With r2SCAN, Reuss's bound at 300 K, we obtain for Ba<sub>4</sub>Sc<sub>3</sub>TcO<sub>12</sub> (space group Im-3m, cubic) a Reuss bulk modulus K<sub>R</sub> at 300 K (r2SCAN) of 131.3 GPa.
With r2SCAN, Reuss's bound at 300 K, we obtain for ThB<sub>4</sub>O<sub>8</sub> (space group C2/c, monoclinic) a Reuss bulk modulus K<sub>R</sub> at 300 K (r2SCAN) of 157.7 GPa.
In experiments on SiC (F-43m), the bulk modulus is 221 GPa (zinc-blende (B3, 3C), powder, 300 K, in situ synchrotron XRD). Calculations on 3C-SiC (space group F-43m, cubic) with r2SCAN, Reuss's bound at 300 K yield a Reuss bulk modulus K<sub>R</sub> at 300 K (r2SCAN) of 221.0 GPa.
Calculations on MgMoO<sub>4</sub> (space group P-1, triclinic) with r2SCAN, Reuss's bound at 300 K yield a Reuss bulk modulus K<sub>R</sub> at 300 K (r2SCAN) of 51.2 GPa.
With r2SCAN, Reuss's bound at 300 K, we obtain for Ca<sub>2</sub>Ta<sub>2</sub>O<sub>7</sub> (space group Fd-3m, cubic) a Reuss bulk modulus K<sub>R</sub> at 300 K (r2SCAN) of 159.1 GPa.
Calculations on LiLa<sub>2</sub>LuSi<sub>2</sub>O<sub>8</sub>F<sub>2</sub> (space group P2<sub>1</sub>, monoclinic) with r2SCAN, Reuss's bound at 300 K yield a Reuss bulk modulus K<sub>R</sub> at 300 K (r2SCAN) of 100.5 GPa.
Experiment gives BaO (Fm-3m) a bulk modulus of 75.4 GPa. Calculations on rock-salt BaO with r2SCAN, Reuss's bound at 300 K yield a Reuss bulk modulus K<sub>R</sub> at 300 K (r2SCAN) of 71.5 GPa.
With r2SCAN, Reuss's bound at 300 K, we obtain for LiRhAl<sub>2</sub> (space group Cmcm, orthorhombic) a Reuss bulk modulus K<sub>R</sub> at 300 K (r2SCAN) of 110.4 GPa.
Calculations on CaMn<sub>2</sub>P<sub>2</sub> (space group P-3m1, trigonal) with r2SCAN, Reuss's bound at 300 K yield a Reuss bulk modulus K<sub>R</sub> at 300 K (r2SCAN) of 62.0 GPa.
With r2SCAN, Reuss's bound at 300 K, we obtain for CeMgZr3N6 (space group P21/m) a Reuss bulk modulus K<sub>R</sub> at 300 K (r2SCAN) of 193.4 GPa.
Calculations on Ta6Au3N2 (space group C2/m) with r2SCAN, Reuss's bound at 300 K yield a Reuss bulk modulus K<sub>R</sub> at 300 K (r2SCAN) of 209.9 GPa.
In experiments on MgTi2O5 (Cmcm), the bulk modulus is 165 GPa (karrooite (pseudobrookite type), ordered cations, K' fixed at 4, high-pressure X-ray diffraction). Calculations on karrooite (MgTi2O5) (space group Cmcm) with r2SCAN, Reuss's bound at 300 K yield a Reuss bulk modulus K<sub>R</sub> at 300 K (r2SCAN) of 168.9 GPa.